First-principles data

Task: estimate the rVV10 result for C3H5N3O8 (Cmc21).
Answer: mean atomic volume 10.0 Å3/atom
In experiments on it, the volume is 10.48 Å³/atom (293 K, diffraction).

Q: What does PBEsol+DMFT give for Nb4CO2N (P4/mmm)?
A: The largest local d moment surviving at long times in the paramagnet is 0.156 μ_B, the largest instantaneous d-shell magnetic moment is 1.673 μ_B and the ratio of the quasiparticle effective mass to the band mass is 1.121.

Q: What does HSE06+D3 give for β-As2Te3 (R-3m) (+1.6% uniaxial strain along [0001])?
A: The mean atomic volume is 27.7 Å3/atom.
Experiment gives unstrained As2Te3 (C2/m) a volume of 28.45 Å³/atom (diffraction).

Q: What does DFT (PBEsol) give for Na4MgSi2Se6 (C2) (-2% uniaxial strain along [100])?
A: The energy relative to the unstrained structure is 1.795 meV per atom and the uniaxial stress (+ tensile, − compressive) is -1.119 GPa.

Task: estimate the hybrid DFT (HSE06) result for MgLi8 (I4/mmm).
Answer: calculated VBM–CBM gap 0.00 eV

Task: estimate the DFT (r2SCAN) result for Nb6NiBi2 (P-62m) (with the lattice vectors of Mn6NiBi2).
Answer: avg. NN distance r_NN 2.666 Å and mean radius of the first coordination shell around the niobium site 2.572 Å

Q: What does PBEsol+D3 give for CsKMgPb (Ama2) (remark: doubtful: it includes the strain energy of another functional's geometry)?
A: The E_f is -0.14 eV/atom.

Task: estimate the SevenNet-l3i5 (machine-learned potential) result for PdNi4In (P-6m2).
Answer: E_f 0.06 eV/atom

Task: estimate the N12-SX result for CdGa4Sb4Se (R3m) ((0001)-plane biaxial strain: +1.6%).
Answer: calculated VBM–CBM gap 0.65 eV

Task: estimate the hybrid DFT (HSE06) result for Sn6SSeTe4 (Cm).
Answer: mean bond length between the Sn site and its 6 nearest neighbours 3.150 Å

Q: What does r²SCAN+rVV10 give for Sr2MnWO6 (P21/c) ((100)-plane biaxial strain: +1.6%) (remark: not the ground state)?
A: The maximum atom-resolved spin moment is 4.322 μ_B, the energy relative to the unstrained structure is 4.942 meV per atom and the average in-plane normal stress (+ tensile, − compressive) is 3.846 GPa.
As measured, unstrained Sr2MnWO6 (P21/c) has an ordered moment of 4.54 μB (for Mn, 2.4 K, neutron powder diffraction).

Task: estimate the HSEsol result for MgNi5Sn (P4/mmm).
Answer: mean atomic volume 12.9 Å3/atom